Within DFT (r2SCAN), Sc2PdGa2 (space group No. 38) (in the unit cell of Sc2NiGa2) is found to have a computed electronic band gap of 0.00 eV.
W5Te8 (space group No. 12) was studied in DFT (PBEsol), where its atomic volume equals 23.3 Å^3/atom.
Al2PbZrO6 (space group R3) was studied in DFT (PBEsol), where its reciprocal of the direction-averaged inverse hole effective mass equals 1.393 m0 and its median optical transition energy equals 7.388 eV.
LaCuAg3Si2 (space group Amm2) was studied in vdW-DF2, where its average DOS within approximately ±0.2 eV of the Fermi level equals 0.341 states/eV per atom.
Within DFT (r2SCAN), ScCo2Ga4 (space group R-3m) is found to have a density of 7.229 g/cm3, an average nearest-neighbor distance ⟨d_NN⟩ of 2.464 angstrom, an a-axis lattice constant of 4.155 angstrom, a cell length c of 20.36 angstrom and an average nearest-neighbor distance at the 11-coordinate Co site of 2.658 angstrom.
Within SCAN+rVV10, ZnCd3SeTe3 (space group No. 160) (remark: doubtful: it includes the strain energy of another functional's geometry) is found to have an enthalpy of formation of -0.45 eV per atom.
Within DFT (PBEsol), chalcopyrite magnesium silicon nitride (-2.4% equibiaxial strain in (001)) is found to have a reciprocal of the direction-averaged inverse hole effective mass of 1.551 m0, an energy relative to the unstrained structure of 6.642 meV atom⁻¹ and an average in-plane stress (tensile positive) of -4.260 GPa.
Within HSE12s, CuAuSn (space group No. 139) (under biaxial strain of +3% in the (001) plane, other dimensions fixed) is found to have a computed electronic band gap of 0.00 eV.
Within DFT (LDA), Ta2MoS4Se2 (space group No. 187) (-3% equibiaxial strain in (0001)) is found to have an atomic volume of 18.1 Å^3/atom.
Within DFT (r2SCAN), Ta4IrCu3 (space group No. 47) (under uniaxial strain of +2.25% in the [010] direction, other dimensions fixed) is found to have an average nearest-neighbor distance ⟨d_NN⟩ of 2.750 angstrom, a distance from iridium to the closest atom in its first coordination shell of 2.767 angstrom and a distance from iridium to the furthest atom in its first coordination sphere of 2.824 angstrom.
thiocarbamide (CH4N2S) (space group No. 14) was studied in MACE-MPA-0+D3(BJ) (machine-learned potential), where its atomic volume equals 11.6 Å^3/atom. As measured, it has a volume of 11.88 Å³/atom (diffraction).
Within SevenNet-l3i5 (machine-learned potential), ZrTiO4 (space group P2/c) (-3% biaxial strain in the (010) plane) is found to have an energy relative to the unstrained structure of 24.33 meV atom⁻¹ and an average in-plane stress (tensile positive) of -11.83 GPa.
Ni4Pt4Cu (space group No. 139) was studied in rMS-RPBEl, where its magnetic moment equals 0.50 μB per atom.
Y4HfZr3O14 (space group No. 166) (-3% equibiaxial strain in (0001)) was studied in vdW-DF-cx, where its computed electronic band gap equals 2.69 eV.
Within r²SCAN+SOC, UV2 (space group No. 227) (uniaxial strain ε = +1.5% along [001]) is found to have an average DOS within approximately ±0.2 eV of the Fermi level of 1.795 states/eV per atom, an energy relative to the unstrained structure of 1.950 meV atom⁻¹ and a uniaxial stress σ (positive in tension) of 2.518 GPa.
Within AM05, TiMoCo6 (space group P-6m2) (at 4 GPa) is found to have a computed electronic band gap of 0.00 eV.